First-principles data

crystal & symmetry & case & method & average volume per atom [Å3/atom] & lab value \\
\hline
IrCo2RuSi4 & Pmmm & at 15 GPa & DFT-PBEsol & 11.1 & - \\
orthorhombic Co$_{4}$Mn$_{3}$Ge & Cmcm & - & DFT (r2SCAN) & 11.5 & - \\
tetragonal AuSr$_{2}$LiO$_{4}$ & P4/mmm & -2% isotropic strain within the (001) plane & DFT-PBEsol & 13.2 & - \\
IrCoRhAl4 & Amm2 & +1% biaxial strain in the (001) plane & PET-OMat-S (machine-learned potential) & 14.6 & - \\
orthorhombic Sn$_{2}$W & Fddd & - & SevenNet-0 (machine-learned potential) & 21.4 & - \\
Ca4Ag3Ge & R-3m & at 4.5 GPa & DFT-PBEsol & 21.8 & - \\
NiPdGe2 & P21/m & - & PET-OMat-S (machine-learned potential) & 14.7 & - \\
orthorhombic GaPt$_{6}$Ta & Cmmm & - & DFT (r2SCAN) & 15.4 & - \\
Ta3NbW2Ag2 & Pmm2 & at 6 GPa & hybrid DFT (HSE06) & 16.8 & - \\
hexagonal SnCu$_{3}$ & P6$_{3}$/mmc & - & DFT (LDA) & 13.5 & SnCu3 (Cmcm): volume 14.29 Å³/atom (293 K, diffraction) \\
Ge2Sn3S6Se4 & P3m1 & - & rev-vdW-DF2 & 23.0 & - \\
tetragonal Ga$_{2}$Cu$_{4}$NbSc & P4/mmm & - & MACE-MPA-0 (machine-learned potential) & 14.6 & - \\